Fe$_{3}$CoNi$_{2}$ (P4/mmm, No. 123) was studied in HISS (remark: doubtful: the cell isn't fully relaxed), where its volume equals 12.6 Å³/atom.

Experimentally, unstrained ZrSe3 (P21/m) has a volume of 23.89 Å³/atom (diffraction). Within SCAN+rVV10, ZrSe3 (P21/m) (-3% biaxial strain in the (001) plane) is found to have a volume of 23.0 Å³/atom.

Within PBEsol, In$_{2}$BiSb$_{3}$Te$_{2}$ (P1, No. 1) is found to have a volume of 30.0 Å³/atom.

In the lab, unstrained MgTe (P63mc) shows a volume of 33.00 Å³/atom (diffraction). MgTe (F-43m) (+1.6% uniaxial strain along [001]) was studied in PET-OMat-S (machine-learned potential), where its volume equals 34.6 Å³/atom.

Cd$_{3}$MoN$_{4}$ (Pmn2$_{1}$, No. 31) was studied in r²SCAN+rVV10, where its volume equals 15.1 Å³/atom.

Measurements on Ga3PO7 (R3m) find a volume of 11.06 Å³/atom (293 K, diffraction). Within PET-OMat-S (machine-learned potential), Ga3PO7 (R3m) is found to have a volume of 11.5 Å³/atom.

AgIn$_{2}$BiS$_{2}$ (I$\bar{4}$m2, No. 119) was studied in r²SCAN, where its volume equals 28.8 Å³/atom.

As measured, unstrained ZnS (4-layer polytype, P63mc) has a volume of 19.81 Å³/atom (diffraction). 4H-ZnS (P6$_{3}$mc, No. 186) (ε_[0001] = +0.5%, uniaxial) was studied in BEEF-vdW, where its volume equals 20.6 Å³/atom.

Within mBEEF, Ca$_{2}$Pt$_{3}$Zn (R$\bar{3}$m, No. 166) is found to have a volume of 18.2 Å³/atom.

Measurements on ZnO (P63mc) find a volume of 11.90 Å³/atom (293 K, diffraction). Within vdW-DF-cx, B3 ZnO is found to have a volume of 11.9 Å³/atom.

BaZnSbH (P3m1, No. 156) was studied in HSE06, where its volume equals 23.6 Å³/atom.

Within AM05, LaPd (Cmcm) is found to have a volume of 24.6 Å³/atom.

ordered Cs$_{0.5}$Rb$_{0.5}$Te (Pmc2$_{1}$, No. 26) (under biaxial strain of -2% in the (001) plane) was studied in r²SCAN, where its volume equals 42.4 Å³/atom.

Within HSE06, Ir$_{6}$Zn$_{3}$Al$_{2}$Ga (Immm, No. 71) is found to have a volume of 13.5 Å³/atom.

As measured, SiS2 (I-42d) has a volume of 21.34 Å³/atom (diffraction). tetragonal SiS2 (I-42d) was studied in r²SCAN, where its volume equals 22.3 Å³/atom.

Within HISS, MnBi$_{2}$O$_{6}$ (P$\bar{3}$1m, No. 162) (remark: not the ground state; doubtful) is found to have a volume of 13.1 Å³/atom.